Calculated properties

When the (110) facet of ordered W0.5Mo0.5Si2 (Cmme, #67) (7.8 Å thick film) is calculated with rSCAN (remark: doubtful: it includes the strain energy of another functional's geometry), the surface energy σ is 2.53 J/m^2.
We ran DFT (PBEsol) on the (001) surface of Ti2NbN3 (I4/mmm) (12.8 Å film) and found that its average DOS within approximately ±0.2 eV of the Fermi level is 0.500 states/eV per atom.
We ran DFT-LDA on Cu3Zn (R-3m, #166) and found that its average DOS within approximately ±0.2 eV of the Fermi level is 0.272 states/eV per atom and its mean magnitude of the group velocity on the Fermi surface is 10.52 10⁵ m/s.
We ran DFT-LDA on the (110) facet of cubic boron arsenide (F-43m, #216) (20.4 Å thick film) and found that its ionization potential (IP) is 5.23 eV.
When a sheet of MoS2 is calculated with HSE06 hybrid DFT, the CBM depth below vacuum is 4.02 eV.
When the (11-20) facet of MgCdZn2S4 (P3m1, #156) (9.8 Å thick film) is calculated with DFT (PBEsol), the theoretical bandgap is 2.27 eV.
We ran r2SCAN meta-GGA on a neutral Fe-on-Co antisite in Co3NiFe8 (Pm-3m) (24-atom cell, from the pure elements) (remark: doubtful: it includes the strain energy of another functional's geometry) and found that its defect formation enthalpy ΔH_f is 0.95 eV.
When the (11-20) facet of WC-type niobium mononitride (7.3 Å thick film) is calculated with DFT (PBEsol), the surface energy σ is 3.21 J/m^2.
We ran CHGNet 0.3.0 (machine-learned potential) on the (100) facet of zirconium cobalt hydride (ZrCoH3) (Cmcm, #63) (3.5 Å thick film) and found that its surface energy σ is 0.73 J/m^2.
As measured, CoPt (CuAuI type, P4/mmm) has an ordered moment of 1.6 μB (for Co, atomically ordered). When L11 CoPt (R-3m, #166) is calculated with DFT (PBE), the average DOS within approximately ±0.2 eV of the Fermi level is 1.086 states/eV per atom, the mean magnitude of the group velocity on the Fermi surface is 3.856 10⁵ m/s, the near-E_F spin polarization is -65.72 % and the highest spin moment of any atom is 1.952 μ_B.
As measured, bulk GaPO4 (P3121) has a band gap of 7.1 eV. We ran HSE06@PBE on the (100) facet of gallium orthophosphate (GaPO4) (I-4, #82) (7.4 Å thick film) and found that its theoretical bandgap is 5.05 eV.
When Mg2GeO2Se2 (Cm, #8) is calculated with DFT (PBEsol), the average nearest-neighbor distance around Ge (CN = 2) is 1.803 Å.
As measured, VO2 (P21/c) has a volume of 9.79 Å³/atom (diffraction). We ran SevenNet-l3i5 (machine-learned potential) on vanadium dioxide (VO2) (I4_1/amd, #141) and found that its cell volume per atom is 11.5 Å³ per atom.
We ran DFT (PBEsol) on the (100) facet of NbCoNiSi2 (I-4m2, #119) (7.1 Å thick film) and found that its average DOS within approximately ±0.2 eV of the Fermi level is 0.921 states/eV per atom.
We ran DFT (PBE) on the (10-10) facet of Al2GaB3N3P3 (P31m, #157) (4.8 Å thick film) and found that its mean NN distance is 1.692 Å, its distance between the top and bottom atomic planes of the slab is 3.612 Å and its shortest nearest-neighbor distance is 1.407 Å.
We ran RPBE on the (010) facet of CuIn2 (C2/m, #12) (5.2 Å thick film) and found that its work function φ is 4.02 eV.
Measurements on Au2PbP2 (Cmcm) find a volume of 20.64 Å³/atom (diffraction). We ran DFT-LDA on Au2PbP2 (Cmcm) and found that its cell volume per atom is 20.2 Å³ per atom.
When Al2In2PAs3 (Amm2) is calculated with DFT (PBEsol), the cell volume per atom is 24.7 Å³ per atom.
We ran DFT (PBEsol) on the (001) surface of B20 CoSi (P213) (8.9 Å film) (remark: doubtful: it includes the strain energy of another functional's geometry) and found that its surface energy σ is 2.26 J/m^2.
We ran r2SCAN meta-GGA on the (001) facet of sodium tetrathiostannate (Na4SnS4) (P-42_1c, #114) (10.4 Å thick film) and found that its ionization potential (IP) is 6.17 eV.
We ran LAK on the (100) facet of trirutile-type MgBi2O6 (4.9 Å thick film) and found that its ionization potential (IP) is 8.18 eV.
We ran r2SCAN+rVV10 on NbW3Te8 (Pm, #6) and found that its average DOS within approximately ±0.4 eV of the Fermi level is 0.270 states/eV per atom.
We ran DFT (PBE) on Mg4SSeTe2 (Pm, #6) and found that its lattice constant a is 7.546 Å, its unit-cell edge length b is 4.355 Å and its c lattice constant is 7.583 Å.
When BaSrTiSnO6 (I-4) is calculated with PBEsol+U, the theoretical bandgap is 2.93 eV.
We ran DFT (PBE) on the (001) surface of CuS2 (Pa-3) (11.6 Å film) and found that its work function φ is 5.19 eV.
When C54 titanium disilicide (Fddd, #70) is calculated with DFT (PBE), the average DOS within approximately ±0.2 eV of the Fermi level is 0.368 states/eV per atom.
We ran r2SCAN meta-GGA on neutral Va_O (next to 2 Ir and 1 Ru) in RuIrO4 (P-42_1m, #113) (periodic cell with 24 atoms) and found that its average DOS within approximately ±0.4 eV of the Fermi level is 0.464 states/eV per atom.
When ordered Hf0.5Ti0.5H (Pm, #6) is calculated with DFT (PBE), the formation energy per atom is -0.36 eV per atom.
We ran PBE+D3(BJ) on MoReS4 (Cm, #8) and found that its average DOS within approximately ±0.2 eV of the Fermi level is 0.447 states/eV per atom.
We ran DFT (PBEsol) on the (11-20) facet of CdInAlO4 (R3m, #160) (6.6 Å thick film) and found that its surface energy σ is 0.92 J/m^2.
We ran DFT (PBEsol) on the (010) facet of HfTiN (Cmmm, #65) (7.5 Å thick film) and found that its average DOS within approximately ±0.2 eV of the Fermi level is 0.950 states/eV per atom.
When a 2D sheet of gallium(II) selenide (GaSe) is calculated with DFT-LDA, the ionization potential (IP) is 5.92 eV.